Calculated properties

crystal & space group & functional & V/N [Å³/atom] & measured \\
\hline
ZnSb & Pnnm & DFT-r2SCAN & 26 & ZnSb (Pbca): volume 24.41 Å³/atom (diffraction) \\
GeBr$_{2}$Cl$_{2}$ & F$\bar{4}$3m & r²SCAN+D4 & 34 & - \\
ScCuAl$_{4}$ & I4/mmm & DFT-r2SCAN & 16 & - \\
HgBe4I10 & P1 & DFT-r2SCAN & 52 & - \\